First-principles data

formula  space group  system  theory  remark  result  experiment
LuInNb2O8  Cm  -  SevenNet-l3i5 (machine-learned potential)  -  softest optical mode frequency at q = 0 (negative if unstable) 57.43 1/cm  -
monoclinic Ru4CuPtAl6  C2/m, No. 12  -  MACE-MPA-0 (machine-learned potential)  -  heat of formation -0.75 eV/atom  -
tetragonal MgZnSn2As4  I-4, No. 82  -  PBEsol+D3(BJ)  doubtful: the gap is so narrow that the bands may be inverted  m_e* 0.02 mₑ  -
tetragonal Al4NPAs2  P-4m2, No. 115  -  r²SCAN  -  heat of formation -0.66 eV/atom  -
monoclinic Hf2ZrS4Se2  Cm, No. 8  -  r2SCAN+D3(BJ)  -  volume per atom 23.5 A^3/atom  -
Sc4S3O3  C2  -  PET-OMat-S (machine-learned potential)  -  softest optical mode frequency at q = 0 (negative if unstable) 18.15 1/cm  -
monoclinic Ni5Ge  C2/m, No. 12  -  r²SCAN  -  softest optical mode frequency at q = 0 (negative if unstable) 145.1 1/cm  -
tetragonal GeSi3  P-4m2, No. 115  under biaxial strain of -1.5% in the (001) plane  sX-LDA  -  computed band gap E_g 0.47 eV  -
rhombohedral boron monosulfide (BS)  R3m, No. 160  -  LDA  -  heat of formation -0.52 eV/atom  -
Ta2NbIr  Fm-3m  -  LDA  -  DOS near E_F (about ±0.2 eV) 0.444 states/eV per atom; average Fermi velocity 3.691 10⁵ m/s  -
monoclinic HgGe2ZnTe4  C2/m, No. 12  -  PET-OMat-S (machine-learned potential)  -  bulk elastic modulus 30 GPa  -
Cs2K2OAt2  I4/mmm  on the lattice of Cs2Rb2OAt2  HSE06  without LO-TO splitting  highest Γ-point phonon frequency 282 1/cm  -
rhombohedral YAlH6  R-3m, No. 166  -  r²SCAN  -  DOS near E_F (about ±0.2 eV) 0.024 states/eV per atom  -
tetragonal germanium(IV) sulfide (GeS2)  P42/nmc, No. 137  -  MACE-MPA-0 (machine-learned potential)  doubtful: it includes the strain energy of another functional's geometry  heat of formation -0.24 eV/atom  GeS2 (P21/c): formation enthalpy -125 kJ/mol (at 298 K, by fluorine bomb calorimetry)
tetragonal SrVNiAs2  I-4m2, No. 119  -  N12  -  volume per atom 18.4 A^3/atom  -
trigonal SeP2O6F2  P-3, No. 147  -  HSE06+D3  doubtful: two programs disagree under rVV10  lattice constant c 6.835 Å  -